Calculated properties

Calculations on tetragonal Gd₂CuO₄ (gadolinium cuprate) (space group I4/mmm, tetragonal) with DFT (PBEsol) yield a volume of 13 Å³ per atom. Measurements on Gd2CuO4 (I4/mmm) find a volume of 12.75 Å³/atom (diffraction).
With DFT (PBE), we obtain for orthorhombic MnNiTe₄Zn₂ (space group Pmm2, orthorhombic) (+1% equibiaxial strain in (001)) (remark: doubtful) a largest spin moment on one atom of 4.041 μB, an energy relative to the unstrained cell of 0.680 meV/atom and a mean in-plane stress, positive in tension of 0.430 GPa.
Calculations on tetragonal BrI₅K₂Si (space group I4mm, tetragonal) with DFT (PBEsol) yield a formation energy of -1.0 eV per atom.
Calculations on cubic CoGaO₃ (space group Pm3̄m, cubic) with DFT (PBEsol) (remark: doubtful) yield a largest spin moment on one atom of 1.099 μB.
With DFT (PBE), we obtain for rutile SnO2 (space group P42/mnm) (+2% biaxial strain in the (001) plane, other dimensions held) a mean distance to the nearest neighbour of 2.104 Å, a shortest distance from Sn to its first shell of neighbours of 2.104 Å and a longest distance from Sn to its first shell of neighbours of 2.144 Å.
With HSE06@PBE, we obtain for PbSb2O6-type CaSb2O6 (space group P-31m) a calculated band gap of 4.4 eV. As measured, it has a band gap of 3.6 eV (layered structure).
With PET-OMat-S (machine-learned potential), we obtain for Hf2Zr2C3N (space group R-3m) an elastic constant C44 of 171.3 GPa.
With MACE-MPA-0 (machine-learned potential), we obtain for DyAuSn (space group P63mc) a volume of 24 Å³ per atom.